## zinc nickel platinum oxide ZnNiPt2O6 (space group Cmmm)
r2SCAN meta-GGA results
density: 9.57 g/cm3
E_hull (compound itself excluded from the hull): -4 meV/atom
cohesive energy of the solid: 4.42 eV/atom

## beta-NaLiSO4 (space group P31c)
r2SCAN meta-GGA results
atomic volume: 11.7 A^3/atom
experimental value: volume 11.83 Å³/atom (296 K, diffraction)

## TiH2 (space group P63/mmc)
r2SCAN meta-GGA results
magnetization M: 0.00 Bohr magnetons per atom

## sodium copper chromium sulfide NaCu3CrS4 (space group P-43m)
r2SCAN meta-GGA results
density: 3.75 g/cm3
E_hull (compound itself excluded from the hull): 73 meV/atom
cohesive energy of the solid: 3.76 eV/atom

## Cs2Hg3I6Br2 (space group Cm)
HSE06 hybrid DFT results
calculated bandgap energy: 2.84 eV

## Ti2GaC MAX phase
r2SCAN meta-GGA results
atomic volume: 13.7 A^3/atom

## Lu2InH (space group I-4m2)
r2SCAN meta-GGA results
largest atom-resolved magnetic moment: 0.01 μB
μ_0M_s: 0.03 T
abs(P(EF)): 18 %

## K2Mn4As3F (space group I-4m2)
r2SCAN+rVV10 results
largest atom-resolved magnetic moment: 3.93 μB
μ_0M_s: 0.00 T
energy of the lowest non-ferromagnetic order relative to the ferromagnetic state: -403 meV per magnetic atom

## BaCd2Zn2 intermetallic (space group I4/mmm)
r2SCAN meta-GGA results
formation energy from the elements: -0.25 eV/atom

## nickel iridium zinc germanide NiIrZn2Ge (space group P3m1)
r2SCAN meta-GGA results
formation energy from the elements: -0.18 eV/atom

## lanthanum iron aluminum boride LaFe2Al2B (space group P4/mmm)
DFT (PBE) results
atomic volume: 15.3 A^3/atom

## InSCl (space group P2_1/m)
r2SCAN meta-GGA results
atomic volume: 26.1 A^3/atom